LuNi (space group Pnma, #62) by r²SCANh => volume 18.5 Å³ per atom
Li2WO4 (space group R-3, #148) by r²SCAN+D4 => volume 13.5 Å³ per atom [measured: volume 13.61 Å³/atom (diffraction)]
γ-Sn3N4 by vdW-DF3-opt2 => volume 13.4 Å³ per atom
ZnB12O14(OH)10 (space group P21/c, #14) by AM05 => volume 9.1 Å³ per atom [measured: volume 8.94 Å³/atom (296 K, diffraction)]
CaFe4Sb12 skutterudite by BLYP => volume 24.7 Å³ per atom
Hf5Sn3 (space group P63/mcm, #193) by GGA-PBEsol => volume 21.3 Å³ per atom [measured: volume 22.19 Å³/atom (diffraction)]
UO (space group Fm-3m, #225) by BEEF-vdW => volume 14.8 Å³ per atom [measured: volume 14.89 Å³/atom (diffraction)]
tetragonal TlInSe2 (space group I4/mcm) by r2SCAN meta-GGA => volume 28.9 Å³ per atom [measured: volume 27.77 Å³/atom (diffraction)]
CaI2 (space group P-3m1, #164) by DFT-LDA => volume 36.9 Å³ per atom
NiWO4 (space group P2/c, #13) by r²SCANh => volume 10.6 Å³ per atom [measured: volume 10.65 Å³/atom (diffraction)]
TaCl3 (space group C2/m, #12) by r²SCAN0 => volume 24.4 Å³ per atom [measured: TaCl3 (Fd-3m): volume 41.17 Å³/atom (diffraction)]
KAg2SbS3 (space group P-1, #2) by revPBE => volume 27.5 Å³ per atom [measured: volume 24.70 Å³/atom (293 K, diffraction)]